Computed values

- tetragonal tin bismuth tantalum oxide Sn2BiTaO6 in #123: r2SCAN ΔH_f -1.43 eV/atom
- Sc3V3Bi2 in Amm2: LAK (remark: doubtful: it includes the strain energy of another functional's geometry) ΔH_f 0.16 eV/atom
- BaSrZr2S6 in P-6m2: PBEsol ΔH_f -1.75 eV/atom
- orthorhombic hafnium niobium nitride HfNb3N4 in #44: PET-OMat-S (machine-learned potential) ΔH_f -1.25 eV/atom
- Zn4HfSnO8 in P2/m: PBE ΔH_f -1.87 eV/atom
- Co4IrSi10 in C2/m: RPBE (remark: doubtful: it includes the strain energy of another functional's geometry) ΔH_f -0.43 eV/atom
- trigonal HfReS3Se in #156: PBE+D3(BJ) ΔH_f -0.80 eV/atom
- cubic cesium niobium oxide CsNbO3 in #221: r2SCAN ΔH_f -2.52 eV/atom
- monoclinic Hf2ZrCN2 in #5, C2 order: PET-OMat-S (machine-learned potential) ΔH_f -1.58 eV/atom
- B2 LiCl: PET-OMAD-S (machine-learned potential) ΔH_f -1.60 eV/atom [experiment: LiCl (Fm-3m): formation enthalpy -408.3 kJ/mol (at 298 K)]
- hexagonal ScZn2Te3H in #187: optB88-vdW ΔH_f -0.47 eV/atom
- NbRe3 in Cmmm: PBEsol ΔH_f 0.11 eV/atom